Calculated properties

Compound	Symmetry	System	Theory	Remark	Result	measured
Al3In2As5	I-4m2	-	r²SCAN	without LO-TO splitting	highest Γ-point phonon frequency 375 1/cm	-
Lu4N2O3	C2/m	-	r²SCAN	-	lowest optical-branch frequency at the BZ center (negative for an imaginary mode) 72.26 1/cm; direction-averaged optical dielectric constant 5.048; polarization-averaged long-wavelength refractive index 2.247	-
AlLiSe2	P-4m2	-	rev-vdW-DF2	-	hole eff. mass (directional harmonic avg.) 0.614 m₀; Voigt–Reuss–Hill shear modulus 16.02 GPa; Young's modulus (Voigt–Reuss–Hill average) 38.79 GPa; C11 71.57 GPa; C12 18.11 GPa	-
SnSi2	Imm2	-	PBEsol	-	lowest optical-branch frequency at the BZ center (negative for an imaginary mode) 66.52 1/cm; mean phonon thermal conductivity κ_ph at a temperature of 300 K 40.85 W/(m K); average κ_L at 300 K (isotopically pure) 47.41 W/(m K)	-
ZrSc4N4	I4/m	-	LDA	doubtful: it includes the strain energy of another functional's geometry	E_f -2.13 eV per atom	-
CdB2PbO6	R-3	-	G0W0+BSE	-	refractive index at 589 nm including excitonic effects 2.189	-
Ca3Sr3GeO8	C2/m	-	HSE06	-	calculated E_g^dir 3.712 eV	-
KSe8	I-4m2	-	r²SCAN	doubtful: it relaxed to a cell whose proportions differ from the given one's by over 8%	lowest optical-branch frequency at the BZ center (negative for an imaginary mode) -108.8 1/cm	-
GeF4	I-43m	at 1 GPa	rVV10	-	V/N 14.5 A^3/atom	GeF4 (I-43m) at ambient pressure: volume = 16.50 Å³/atom (diffraction)
Zn4Mg2SSe2Te3	Pm	-	PBEsol0	doubtful: it includes the strain energy of another functional's geometry	formation energy referenced to the Pm phases of Zn6SSe2Te3 and Mg6SSe2Te3 16.59 meV/atom	-
Sc2TeSeH2	P-6m2	-	PET-OMat-S (machine-learned potential)	-	K_0 77 GPa	-
CuPtTa	P-6m2	-	PBEsol	-	lowest optical-branch frequency at the BZ center (negative for an imaginary mode) 75.62 1/cm; phonon-limited basal-plane resistivity at 300 K 23.19 μΩ·cm; phonon-induced electrical resistivity in the c direction at 300 K 16.55 μΩ·cm; EPC constant λ 0.623; electron mean free path at 300 K 4.528 nm	-
Au2GaAlSe4	I-42m	-	r²SCAN	without LO-TO splitting	highest Γ-point phonon frequency 348 1/cm	-
AlCuAgTe3	P1	-	SevenNet-l3i5 (machine-learned potential)	-	Debye temperature derived from elastic moduli 164.4 K	-
RuPdCaSiGe	C2221	-	r²SCAN	-	mean density of states in a window of roughly ±0.4 eV centred on E_F 0.377 states/eV per atom; maximum phonon frequency at Γ (simulation cell) 366.4 1/cm; formation energy referenced to the I-4m2 phases of CaPdRuGe2 and CaPdRuSi2 -4.512 meV/atom	-
PtAs2	Pa-3	-	PET-OMAD-S (machine-learned potential)	without LO-TO splitting	highest Γ-point phonon frequency 275 1/cm	-
A15 Mo3Ge	Pm-3n	-	HSE06	-	E_f -0.17 eV per atom	formation enthalpy = -21 kJ/mol, or -0.0544 eV/atom
Ba2AgN	R3m	-	PBEsol	-	V/N 27.5 A^3/atom	-
AlW2C	P63/mmc	-	HSE06	-	calculated band-gap energy 0.00 eV	-
In2Sn2STe4	P-3m1	-	r2SCAN+rVV10	-	theoretical density 6.212 g cm⁻³; average nearest-neighbor distance ⟨d_NN⟩ 2.937 Å; a 4.278 Å; length of lattice vector c 17.03 Å; mean distance d_avg of the 6 nearest atoms from the In site 3.019 Å	-
GaNi2Co	P4/mmm	-1% uniaxial strain along [001]	r²SCAN	-	a 3.624 Å; length of lattice vector c 3.444 Å; theoretical density 9.034 g cm⁻³; average nearest-neighbor distance ⟨d_NN⟩ 2.500 Å; shortest bond length from Ni to its first coordination sphere 2.500 Å; longest center-to-vertex distance in the Ni coordination polyhedron 2.562 Å	-
NbTa3As4S4	Pm	-	HSE03	-	V/N 17.7 A^3/atom	-
Al4As3Bi	P-43m	-	PET-OMAD-S (machine-learned potential)	-	Voigt–Reuss–Hill shear modulus 29.95 GPa; Young's modulus (Voigt–Reuss–Hill average) 76.79 GPa; C11 85.46 GPa; C12 45.22 GPa; C44 39.11 GPa; VRH Poisson's ratio 0.282	-
alpha-SnS	Pnma	+3% biaxial strain in the (100) plane, other dimensions held	HSE06	doubtful: the result may owe much to the strain of another method's geometry	calculated E_g^dir 1.962 eV	unstrained SnS (orthorhombic puckered-layer (Pmcn), Pnma): smallest direct gap = 1.28 eV (300 K, polarized reflection/transmission)
Hf2Si	P63/mmc	-	rSCAN	-	mean density of states in a window of roughly ±0.2 eV centred on E_F 0.360 states/eV per atom	-
Fe2SrS4	I4/m	on the lattice of BaFe2S4	TASK	-	magnetic moment 0.00 μB/atom	-
SnK2H6	Fm-3m	-	mBEEF	-	hole eff. mass (directional harmonic avg.) 1.072 m₀	-
GaMo2C	R3m	-	PET-OMat-S (machine-learned potential)	-	lowest optical-branch frequency at the BZ center (negative for an imaginary mode) 117.0 1/cm	-
CuPt2Sc	I4/mmm	-	LDA (VWN)	-	mean density of states in a window of roughly ±0.2 eV centred on E_F 0.342 states/eV per atom; average v_F 6.195 10⁵ m/s	-
Na2MnSnBr6	R3	-	PBEsol	-	magnetic moment 0.50 μB/atom	-
MnP-type PtGe	Pnma	+1.5% biaxial strain in the (100) plane	PBEsol	-	V/N 16.4 A^3/atom	unstrained PtGe (Pnma): volume = 16.08 Å³/atom (diffraction)
AgCu3Cs4	Pmm2	-	PET-OMat-S (machine-learned potential)	-	V/N 41.0 A^3/atom	-